First-principles data

According to GGA-PBE, the (001) rutile tin dioxide surface (thickness t = 8.1 Å) has a mean distance to the nearest neighbour of 2.026 Å, a distance between the film's outermost nuclei of 6.723 Å and a shortest distance between two atoms of 1.984 Å.

At the HSE06@PBE level, an ultrathin sheet of HfSSe (P3m1, No. 156) (1 monolayer) shows an electron affinity of 4.66 eV.

At the GGA-PBEsol level, RuPt4 (Immm, No. 71) shows an energy of formation of 0.00 eV/atom.

According to GGA-PBEsol, Ta (Im-3m) has a density of states within about 0.4 eV of the Fermi level of 1.277 states/eV per atom, a Drude plasma energy (mean over directions) of 9.056 eV and a resistivity times mean free path, ρλ (mean over directions) of 4.143 10⁻¹⁶ Ω m². Experiment gives it a plasma energy of 7.2 eV (295 K, Drude fit).

At the HSE06@PBE level, zinc-blende BeS (F-43m) shows a calculated band gap of 4.11 eV. As measured, it has a band gap of 5.5 eV.

According to GGA-PBE, spinel hafnium(IV) nitride has a mean electron mass of 0.27 m_e.

According to DFT-LDA, InGaSb2 (R3m) (remark: doubtful) has a density of states within about 0.4 eV of the Fermi level of 0.051 states/eV per atom.

According to SCAN, the (11-20) In3Ga2As3Sb2 surface (R3m, No. 160) (thickness t = 6.6 Å) has an ionization energy of 4.99 eV.

At the r2SCAN meta-GGA level, a neutral Ge interstitial in hexagonal FeGe (P6/mmm) (36-atom cell) shows a density of states within about 0.4 eV of the Fermi level of 0.500 states/eV per atom, a spin polarisation near the Fermi level of -11.83 % and a largest spin moment on one atom of 2.390 μB.

According to GGA-PBEsol, a neutral N(i) center in In4Te3 (tetraindium tritelluride) (R-3m, No. 166) (Te-rich environment, 28 atoms per supercell) (remark: doubtful) has a defect formation energy of 1.17 eV.

At the GGA-PBEsol level, the (001) facet of osbornite (titanium nitride) (thickness t = 10.5 Å) shows a surface energy of 1.52 J/m2.

At the GFN1-xTB (tight binding) level, a neutral V(Nb) center in a sheet of NbWS3Se (cell size N_atoms = 36) shows a density of states within about 0.4 eV of the Fermi level of 0.559 states/eV per atom.

At the r2SCAN meta-GGA level, a B(Si) center (site 1 of 2) in SnSi4Ge5 (I-4m2, No. 119) (1 of 12 replaced) shows a substitution energy of 0.95 eV.

At the r2SCAN meta-GGA level, MgZnRh4O8 (F-43m, No. 216) (remark: doubtful: it includes the strain energy of another functional's geometry) shows an energy of mixing from ZnRh2O4 and MgRh2O4 in the Fd-3m structure of -1.270 meV/atom.

At the GGA-PBEsol level, YScO3 (yttrium scandate) (R-3, No. 148) shows a highest zone-centre vibration of the computed cell of 609.4 cm⁻¹.

At the r2SCAN+rVV10 level, HfPtSe4 (P-3m1, No. 164) shows an energy of formation of -1.00 eV/atom.

According to GGA-PBEsol, Al6Sb2PAs3 (Cm, No. 8) (remark: doubtful) has a mean electron mass of 0.12 m_e.

At the r2SCAN+rVV10 level, a sheet of As2Se3 (R-3m) (3 layers) shows an electron affinity of 4.66 eV.

At the GGA-PBE level, the (100) FeCoB2 surface (Pmn2_1, No. 31) (thickness t = 7.5 Å) shows a work function of 5.01 eV.

According to optB88-vdW, Sb substituting for Si (site 2 of 5) in SnSi5C6 (P3m1) (1 in 20) (remark: doubtful) has a net spin moment of the cell of 0.001 μB and a largest spin moment on one atom of 0.000 μB.

According to rev-vdW-DF2, a sheet of BiSb3Se4Te2 has an ionization energy of 5.73 eV.

At the DFT-LDA level, HfTaS2Te2 (P2/m) shows a density of states within about 0.2 eV of the Fermi level of 0.501 states/eV per atom.

At the GGA-PBEsol level, a Sn(Al) center (site 1 of 3) in GaAl3B2As6 (Cm, No. 8) (1 of 9 replaced) shows a calculated widest gap near the Fermi level of 0.597 eV and a calculated gap between filled and empty levels of 0.000 eV.

At the DFT-LDA level, a neutral Ge vacancy in Si3CGe2 (I-4m2) (30-atom cell, from the pure elements) shows a defect formation energy of 0.23 eV.

According to GGA-PBE, the (10-10) alpha-gallium nitride surface (thickness t = 8.3 Å) has a calculated smallest direct gap of 1.769 eV. Experiment gives bulk GaN (2H, P63mc) a band gap of 3.39 eV (300 K).

According to DFT-LDA, Ba2SrSn3O9 (P-3m1, No. 164) (remark: doubtful) has a hole mass (harmonic mean over directions) of 0.955 m_e.

According to GGA-PBE, the (010) Zr2TiNbN4 surface (C2/m, No. 12) (thickness t = 7.9 Å) has a density of states within about 0.2 eV of the Fermi level of 0.537 states/eV per atom.

According to PBE0@PBE, BaPbMoWO8 (I-4, No. 82) has a calculated band gap of 5.66 eV.

According to GGA-PBEsol, Mn substituting for In in Hf3InN4 (Pm-3m) (1 in 4) has a density of states within about 0.4 eV of the Fermi level of 0.244 states/eV per atom, a spin polarisation near the Fermi level of -15.24 %, a net spin moment of the cell of 4.218 μB and a largest spin moment on one atom of 3.529 μB.

According to PBE+U, the (11-20) PtCoO2 delafossite surface (thickness t = 8.4 Å) (remark: doubtful: it includes the strain energy of another functional's geometry) has a surface energy of 1.67 J/m2.

At the GGA-PBEsol level, the (10-10) Zr2VN3 surface (P-3m1, No. 164) (thickness t = 10.9 Å) (remark: doubtful) shows a surface energy of 2.49 J/m2.

At the DFT-LDA level, a neutral Se(Pb) center (next to 2 S and 4 Se) in Pb2SSe (P4/mmm, No. 123) (cell size N_atoms = 32) shows a mean outward shift of the defect site's first shell of neighbours of -0.046 Å and a largest shift of a host atom of 0.296 Å.